| crystal | space group | case | method | remark | highest optical phonon frequency at Γ [cm-1] | experimental value |
|---|---|---|---|---|---|---|
| Si4GeC3 | P-43m | (001)-plane biaxial strain: +1.6%, cell clamped out of plane | PET-MAD-S 1.6 (machine-learned potential) | without LO-TO splitting | 685 | - |
| MgCd3S3Se | P3m1 | at 3 GPa | DFT-PBEsol | without LO-TO splitting | 345 | - |
| MgSn2WO6 | R3 | - | PET-OMat-S (machine-learned potential) | doubtful; without LO-TO splitting | 785 | - |
| tetragonal ZrO2 | - | -1% biaxial strain parallel to (100) | DFT (r2SCAN) | without LO-TO splitting | 663 | unstrained ZrO2 (tetragonal, P42/nmc): highest zone-centre phonon 648 cm⁻¹ (powder, Raman spectroscopy) |
| Ge5SSe3Te | R3m | - | DFT-PBEsol | without LO-TO splitting | 236 | - |
| NiGe | P4/nmm | - | hybrid DFT (HSE06) | without LO-TO splitting | 279 | - |
| SnTiF6 | Fm-3m | - | PET-MAD-S 1.6 (machine-learned potential) | without LO-TO splitting | 590 | - |
| KC | P-62m | - | DFT-PBEsol | without LO-TO splitting | 1855 | KC (I41/acd): highest zone-centre phonon 1821 cm⁻¹ (powder, Raman) |
| WMoSn | I4/mmm | at 4.5 GPa | DFT-PBEsol | without LO-TO splitting | 265 | - |
| Ba3Sc2ZrO9 | P-3m1 | +4.5% biaxial strain parallel to (11-20) | MACE-MPA-0 (machine-learned potential) | without LO-TO splitting | 622 | - |
| Bi2Br4ICl | Cm | - | rVV10 | without LO-TO splitting | 194 | - |
| ZrHf2S2Se4 | P-3m1 | - | r²SCAN+rVV10 | without LO-TO splitting | 310 | - |
| In2BP3 | I-4m2 | [001] axis strained uniaxially by -3% | DFT (r2SCAN) | without LO-TO splitting | 614 | - |
| Al6As5Sb | P3m1 | - | DFT (r2SCAN) | without LO-TO splitting | 391 | - |
| MgSnO3 | Pnma | - | r²SCAN+D3(BJ)-ATM | without LO-TO splitting | 726 | - |
| Ca2Pd4SiGeSb2 | Amm2 | keeping the Ca2Pd4SiGeAs2 lattice | SevenNet-0 (machine-learned potential) | without LO-TO splitting | 363 | - |
| infinite-layer SrCuO2 | P4/mmm | +0.8% biaxial strain in the (001) plane | DFT-PBEsol | without LO-TO splitting | 490 | unstrained SrCuO2 (Cmcm): highest zone-centre phonon 580 cm⁻¹ (single crystal, polarized far-infrared reflectivity fit) |
| Al3BN2P2 | P-4m2 | +0.8% biaxial strain parallel to (001) | DFT-PBEsol | without LO-TO splitting | 708 | - |
| CdTiN2 | R-3m | - | AM05 | without LO-TO splitting | 610 | - |
| Y6Cu2AlIn3 | I4mm | - | PET-MAD-S 1.6 (machine-learned potential) | without LO-TO splitting | 233 | - |
| InAl3Ga2N6 | Cm | - | DFT (r2SCAN) | without LO-TO splitting | 758 | - |
| Zr6NiGa2 | P-62m | - | DFT (r2SCAN) | without LO-TO splitting | 219 | - |
| ZnGaAlSe3Te | P1 | - | DFT (r2SCAN) | without LO-TO splitting | 356 | - |
| ZrMoN | P4/nmm | - | PET-MAD-S 1.6 (machine-learned potential) | without LO-TO splitting | 551 | - |
| Mg2BN2Cl | C2/c | keeping the Mg2BN2Br lattice | hybrid DFT (HSE06) | without LO-TO splitting | 1735 | - |
| BaAl2O4 | P6322 | +1.5% uniaxial strain along [1-100] | rigid-ion Morse (force field) | without LO-TO splitting | 909 | - |
| Nb2VZn | P4/mmm | - | PET-OMat-S (machine-learned potential) | without LO-TO splitting | 269 | - |
| ZrSnNi4 | F-43m | under 2.5 GPa pressure | PET-OMat-S (machine-learned potential) | without LO-TO splitting | 352 | - |
| PtCu2 | C2/m | - | EAM (force field) | without LO-TO splitting | 261 | - |
| Rb2Ag2SeTe | P-6m2 | (10-10)-plane biaxial strain: -3%, cell clamped out of plane | DFT (r2SCAN) | without LO-TO splitting | 174 | - |
| wurtzite CdTe | - | - | DFT-PBEsol | without LO-TO splitting | 145 | CdTe (F-43m): highest zone-centre phonon 141 cm⁻¹ (Raman scattering) |
| Nb2Ni4Al3Ge3 | I4/mmm | under 10 GPa pressure | MACE-MPA-0 (machine-learned potential) | without LO-TO splitting | 344 | - |